Q: What does isotropic Eliashberg theory in r2SCAN give for scandium oxide (Sc5O6) (#12)?
A: The isotropic Migdal–Eliashberg critical temperature is 5.9 K.

Task: estimate the isotropic Eliashberg theory in PBEsol result for yttrium tritelluride (#63).
Answer: isotropic Migdal–Eliashberg critical temperature 0.0 K

Task: estimate the isotropic Eliashberg theory in r2SCAN result for scandium zirconium nitride (ScZr2N3) (#186).
Answer: isotropic Migdal–Eliashberg critical temperature 0.0 K

Experiment gives NbB2 (P6/mmm) a superconducting temperature of 5.2 K (AlB2 type).
Q: What does isotropic Eliashberg theory in r2SCAN give for AlB2-type niobium diboride (spin-orbit: if heavy)?
A: The isotropic Migdal–Eliashberg critical temperature is 12.4 K.

Task: estimate the Eliashberg theory (on r2SCAN's linear response, with PBEsol's spin-orbit correction) result for In4GaPb5 (P4/m) (spin-orbit: if heavy).
Answer: isotropic Migdal–Eliashberg critical temperature 7.0 K, superconducting transition temperature from anisotropic Eliashberg theory in r2SCAN, including any correction for spin-orbit coupling 7.0 K, total EPC strength 2.68, ω_log (r2SCAN, with any SOC correction) 2.8 meV, r2SCAN electronic specific heat coefficient γ, including any spin-orbit correction 40.32 mJ/(mol K²) and clean-limit London penetration depth (r2SCAN, with any spin-orbit correction) 61 nm

Task: estimate the isotropic Eliashberg theory in r2SCAN result for scandium oxide (Sc5O4) (#164).
Answer: isotropic Migdal–Eliashberg critical temperature 10.4 K

Task: estimate the isotropic Eliashberg theory in r2SCAN result for Mg4B7F (P-3m1).
Answer: isotropic Migdal–Eliashberg critical temperature 14.7 K

Task: estimate the isotropic Eliashberg theory in r2SCAN result for MoZn2 intermetallic (#194).
Answer: isotropic Migdal–Eliashberg critical temperature 1.9 K

Q: What does isotropic Eliashberg theory in r2SCAN give for NaCl-type scandium monoselenide (spin-orbit: if heavy)?
A: The isotropic Migdal–Eliashberg critical temperature is 10.1 K.

Q: What does isotropic Eliashberg theory in r2SCAN give for yttrium monocarbide (#12)?
A: The isotropic Migdal–Eliashberg critical temperature is 2.6 K.

When BaNi2P2 (I4/mmm) is measured, the superconducting temperature is 2.5 K (by dc magnetisation, on a polycrystal).
Q: What does isotropic Eliashberg theory in r2SCAN give for barium nickel phosphide (BaNi2P2) (#139) (spin-orbit: if heavy)?
A: The isotropic Migdal–Eliashberg critical temperature is 3.4 K.

Task: estimate the isotropic Eliashberg theory in r2SCAN result for TiZn2In (P4/mmm).
Answer: isotropic Migdal–Eliashberg critical temperature 0.0 K